Benchmark for C6H7NS (Pc)

### Volume
| source | value | notes |
|---|---|---|
| r2SCAN+rVV10 | 9.88 Å³/atom | calculated |
| experiment | 10.44 Å³/atom | 203 K, diffraction |